{"formula": "dipotassium peroxide", "sg": "Cmce, orthorhombic", "xc": "PBE", "calculated band-gap energy [eV]": 2.38}
{"formula": "monoclinic hafnium(IV) oxide", "xc": "r2SCAN+D3", "volume [Å^3/atom]": 11.4, "measured": "volume 11.53 Å³/atom (diffraction)"}